First-principles data

tetragonal CoIr2Ru(110) (P4/mmm, No. 123), 3.8 Å thin film by r2SCAN (remark: doubtful) => vacuum work function 5.14 eV
Ti3Cu (Pm-3n), neutral B interstitial, 32-atom cell, Ti-rich by PET-OMAD-S (machine-learned potential) => energy of formation 0.58 eV
Ba3ZrRu2O9 (P63/mmc), Bi substituting for Ru, 1 in 4 by r2SCAN => ΔE_sub 1.54 eV
post-perovskite MgGeO3 (Cmcm) by SevenNet-0 (machine-learned potential) => volume per atom 9.4 Å³ per atom; vs experiment: MgGeO3 (C2/c): volume = 10.88 Å³/atom (293 K, diffraction)
tetragonal Ga3La2Pt4Zn (P-4m2, No. 115), neutral lanthanum antisite on the gallium site (5-fold site), 30-atom cell, chemical potentials of the pure elements by HSE06 (remark: doubtful: it includes the strain energy of another functional's geometry) => energy of formation 1.74 eV
Mn3AgN (P-4m2), neutral N-on-Ag antisite, 30-atom cell, from the pure elements by PET-OMat-S (machine-learned potential) (remark: doubtful) => energy of formation 0.76 eV
KMnO4 (Pnma), (001) surface, 3.7 Å film by HISS (remark: doubtful: it includes the strain energy of another functional's geometry) => surface energy σ 0.12 J m-2
hexagonal GaPtZr (P-62m, No. 189) by PET-OMAD-S (machine-learned potential) => volume per atom 17.2 Å³ per atom